Computed values

Compound  Space group  Functional  Volume [Å³/atom]  lab value
ThTa2N4  Cmcm, No. 63  DFT-r2SCAN  12.3  -
defect chalcopyrite magnesium gallium selenide  -  DFT-HSE06  25.9  -
CsTaCl6  C2/c  rev-vdW-DF2  28.5  -
CsAg3S2  P-3m1, No. 164  HSEsol  31.1  CsAg3S2 (C2/m): volume = 24.09 Å³/atom (diffraction)